orthorhombic CaIn2Pt (space group Cmcm, #63) / PBEsol with spin–orbit coupling / plasma frequency: 4.5 eV / square root of the mean-square Fermi velocity: 0.64 ×10⁶ m/s / sum of the spin-up and spin-down DOS at the Fermi energy: 0.42 per eV per atom / electron–phonon coupling constant λ: 0.29 / electron-phonon coupling parameter for transport: 0.29 / phonon energy at which the cumulative transport electron-phonon coupling reaches half its total: 12 meV
orthorhombic As3Sc4Se (space group Cmmm, #65) / r2SCAN / plasma frequency: 3.8 eV / square root of the mean-square Fermi velocity: 0.69 ×10⁶ m/s / sum of the spin-up and spin-down DOS at the Fermi energy: 0.24 per eV per atom / electron–phonon coupling constant λ: 0.18 / electron-phonon coupling parameter for transport: 0.22 / phonon energy at which the cumulative transport electron-phonon coupling reaches half its total: 26 meV
hexagonal BaPt (space group P6_3/mmc, #194) / r2SCAN / plasma frequency: 2.3 eV / square root of the mean-square Fermi velocity: 0.53 ×10⁶ m/s / sum of the spin-up and spin-down DOS at the Fermi energy: 0.23 per eV per atom / electron–phonon coupling constant λ: 0.13 / electron-phonon coupling parameter for transport: 0.13 / phonon energy at which the cumulative transport electron-phonon coupling reaches half its total: 7.4 meV
Cu2AlS3 (space group Imm2) / r2SCAN / plasma frequency: 2.5 eV / square root of the mean-square Fermi velocity: 0.28 ×10⁶ m/s / sum of the spin-up and spin-down DOS at the Fermi energy: 0.58 per eV per atom / electron–phonon coupling constant λ: 0.25 / electron-phonon coupling parameter for transport: 0.24 / phonon energy at which the cumulative transport electron-phonon coupling reaches half its total: 14 meV
tetragonal Al3B2Ru4 (space group P4/mmm, #123) / r2SCAN / plasma frequency along the a axis: 2.9 eV / plasma frequency ω_p along c: 4.2 eV
V2GeC (space group P63/mmc) / r2SCAN / plasma frequency: 4.2 eV / square root of the mean-square Fermi velocity: 0.34 ×10⁶ m/s / sum of the spin-up and spin-down DOS at the Fermi energy: 0.68 per eV per atom / electron–phonon coupling constant λ: 0.49 / electron-phonon coupling parameter for transport: 0.57 / phonon energy at which the cumulative transport electron-phonon coupling reaches half its total: 32 meV
C15 Au2Na / r2SCAN / plasma frequency: 5.8 eV / square root of the mean-square Fermi velocity: 1.04 ×10⁶ m/s / ħω_ln: 7.6 meV / root-mean-square phonon energy ħω_2 weighted by electron–phonon coupling: 9.4 meV / λ⟨ω²⟩: 27 meV² / phonon energy at 50% of the integrated e-ph coupling strength λ: 7.1 meV
hexagonal MnNiP (space group P-62m, #189) / PBEsol / spin-resolved plasma frequency ω_p (each spin): 1.1 eV / single-spin density of states at the Fermi energy: 0.088 per eV per atom / spin-resolved e–ph coupling parameter, either spin: 0.10 / transport electron-phonon coupling constant for each spin channel: 0.11
orthorhombic BMo3 (space group Cmcm, #63) / r2SCAN / plasma frequency: 4.4 eV / square root of the mean-square Fermi velocity: 0.39 ×10⁶ m/s / ħω_ln: 19 meV / root-mean-square phonon energy ħω_2 weighted by electron–phonon coupling: 24 meV / λ⟨ω²⟩: 480 meV² / phonon energy at 50% of the integrated e-ph coupling strength λ: 19 meV
orthorhombic In5Sr3 (space group Cmcm, #63) / r2SCAN / plasma frequency: 2.6 eV / square root of the mean-square Fermi velocity: 0.52 ×10⁶ m/s / sum of the spin-up and spin-down DOS at the Fermi energy: 0.29 per eV per atom / electron–phonon coupling constant λ: 0.23 / electron-phonon coupling parameter for transport: 0.24 / phonon energy at which the cumulative transport electron-phonon coupling reaches half its total: 11 meV
L12 Ir3Zr (space group Pm-3m, #221) / r2SCAN / plasma frequency: 6.3 eV / square root of the mean-square Fermi velocity: 0.64 ×10⁶ m/s / sum of the spin-up and spin-down DOS at the Fermi energy: 0.58 per eV per atom / electron–phonon coupling constant λ: 0.32 / electron-phonon coupling parameter for transport: 0.32 / phonon energy at which the cumulative transport electron-phonon coupling reaches half its total: 17 meV
YIr2Si2 (space group I4/mmm) / r2SCAN / plasma frequency: 4.5 eV / square root of the mean-square Fermi velocity: 0.56 ×10⁶ m/s / sum of the spin-up and spin-down DOS at the Fermi energy: 0.40 per eV per atom / electron–phonon coupling constant λ: 0.34 / electron-phonon coupling parameter for transport: 0.35 / phonon energy at which the cumulative transport electron-phonon coupling reaches half its total: 17 meV
Ni5Pd4 (space group I4/mmm) / PBEsol / majority-spin plasma energy: 4.7 eV / density of states at the Fermi energy in the majority spin channel: 0.14 per eV per atom / electron-phonon coupling strength in the majority-spin channel: 0.061 / λ_tr (majority spin): 0.057 / ω_p for minority-spin electrons: 4.1 eV / minority-spin DOS at E_F: 1.51 per eV per atom
hexagonal Ge3Sc10Si3 (space group P-62m, #189) / r2SCAN / plasma frequency along the a axis: 1.8 eV / plasma frequency ω_p along c: 1.6 eV
monoclinic NiSiZr2 (space group P2_1/m, #11) / r2SCAN / plasma frequency: 3.3 eV / square root of the mean-square Fermi velocity: 0.31 ×10⁶ m/s / ħω_ln: 18 meV / root-mean-square phonon energy ħω_2 weighted by electron–phonon coupling: 21 meV / λ⟨ω²⟩: 230 meV² / phonon energy at 50% of the integrated e-ph coupling strength λ: 18 meV
Hf2N (space group P-3m1) / PBEsol with spin–orbit coupling / plasma frequency along the a axis: 4.0 eV / plasma frequency ω_p along c: 4.5 eV
NiAs-type NiPo / PBEsol with spin–orbit coupling / plasma frequency along the a axis: 4.7 eV / plasma frequency ω_p along c: 4.9 eV
tetragonal Ba2Ga7Sn (space group P-4m2, #115) / PBEsol with spin–orbit coupling / plasma frequency along the a axis: 5.9 eV / plasma frequency ω_p along c: 2.6 eV
tetragonal Ni4P2Y (space group P4_2/mnm, #136) / r2SCAN / plasma frequency: 2.6 eV / square root of the mean-square Fermi velocity: 0.22 ×10⁶ m/s / sum of the spin-up and spin-down DOS at the Fermi energy: 0.70 per eV per atom / electron–phonon coupling constant λ: 0.31 / electron-phonon coupling parameter for transport: 0.33 / phonon energy at which the cumulative transport electron-phonon coupling reaches half its total: 21 meV
CaNi3AgB (space group P6/mmm) / r2SCAN / plasma frequency: 3.8 eV / square root of the mean-square Fermi velocity: 0.51 ×10⁶ m/s / ħω_ln: 23 meV / root-mean-square phonon energy ħω_2 weighted by electron–phonon coupling: 34 meV / λ⟨ω²⟩: 200 meV² / phonon energy at 50% of the integrated e-ph coupling strength λ: 21 meV
BaMg2Si2 (space group I4/mmm) / r2SCAN / plasma frequency along the a axis: 2.1 eV / plasma frequency ω_p along c: 1.7 eV
tetragonal Au3Hf2Rh (space group P4mm, #99) / PBEsol with spin–orbit coupling / plasma frequency: 3.2 eV / square root of the mean-square Fermi velocity: 0.39 ×10⁶ m/s / sum of the spin-up and spin-down DOS at the Fermi energy: 0.46 per eV per atom / electron–phonon coupling constant λ: 0.50 / electron-phonon coupling parameter for transport: 0.48 / phonon energy at which the cumulative transport electron-phonon coupling reaches half its total: 8.7 meV
PrAu3Al7 (space group R-3c) / r2SCAN / plasma frequency: 3.6 eV / square root of the mean-square Fermi velocity: 0.72 ×10⁶ m/s / sum of the spin-up and spin-down DOS at the Fermi energy: 0.18 per eV per atom / electron–phonon coupling constant λ: 0.19 / electron-phonon coupling parameter for transport: 0.20 / phonon energy at which the cumulative transport electron-phonon coupling reaches half its total: 18 meV
hexagonal Bi2CuZr6 (space group P-62m, #189) / r2SCAN / plasma frequency: 2.8 eV / square root of the mean-square Fermi velocity: 0.30 ×10⁶ m/s / sum of the spin-up and spin-down DOS at the Fermi energy: 0.76 per eV per atom / electron–phonon coupling constant λ: 0.36 / electron-phonon coupling parameter for transport: 0.41 / phonon energy at which the cumulative transport electron-phonon coupling reaches half its total: 16 meV
tetragonal Cu4EuP3 (space group P4/mmm, #123) / PBEsol / majority-spin plasma energy: 2.4 eV / electron-phonon coupling strength in the majority-spin channel: 0.10 / λ_tr (majority spin): 0.12 / ω_p for minority-spin electrons: 2.7 eV / minority-spin DOS at E_F: 0.14 per eV per atom / electron-phonon mass enhancement parameter λ of minority-spin carriers: 0.39
orthorhombic Ba2IrN2Pt (space group Pmmm, #47) / r2SCAN / plasma frequency along the a axis: 5.9 eV / b-axis plasma energy: 5.4 eV / plasma frequency ω_p along c: 1.7 eV
orthorhombic Al2Fe3Mn (space group Cmmm, #65) / PBEsol / majority-spin plasma energy: 2.9 eV / density of states at the Fermi energy in the majority spin channel: 0.32 per eV per atom / electron-phonon coupling strength in the majority-spin channel: 0.25 / λ_tr (majority spin): 0.27 / ω_p for minority-spin electrons: 2.3 eV / minority-spin DOS at E_F: 0.56 per eV per atom
cubic Al4ScZr (space group F-43m, #216) / r2SCAN / plasma frequency: 2.8 eV / square root of the mean-square Fermi velocity: 0.41 ×10⁶ m/s / sum of the spin-up and spin-down DOS at the Fermi energy: 0.32 per eV per atom / electron–phonon coupling constant λ: 0.11 / electron-phonon coupling parameter for transport: 0.12 / phonon energy at which the cumulative transport electron-phonon coupling reaches half its total: 25 meV
trigonal PtTe2 (space group P-3m1, #164) / r2SCAN / plasma frequency along the a axis: 3.5 eV / plasma frequency ω_p along c: 3.6 eV [experimental value: plasma energy 3.43 eV (in the basal plane, at 10 K, from infrared reflectivity, on a single crystal), plasma energy 3.43 eV (in the basal plane, 10 K, Drude-Lorentz fit to infrared conductivity)]
La6Sn3O2 (space group I4/mmm) / r2SCAN / plasma frequency along the a axis: 2.6 eV / plasma frequency ω_p along c: 1.0 eV
orthorhombic AuY (space group Cmcm, #63) / PBEsol with spin–orbit coupling / plasma frequency: 3.5 eV / square root of the mean-square Fermi velocity: 0.40 ×10⁶ m/s / ħω_ln: 10 meV / root-mean-square phonon energy ħω_2 weighted by electron–phonon coupling: 13 meV / λ⟨ω²⟩: 58 meV² / phonon energy at 50% of the integrated e-ph coupling strength λ: 11 meV
hexagonal C3GaTi4 (space group P6_3/mmc, #194) / r2SCAN / plasma frequency along the a axis: 3.7 eV / plasma frequency ω_p along c: 1.6 eV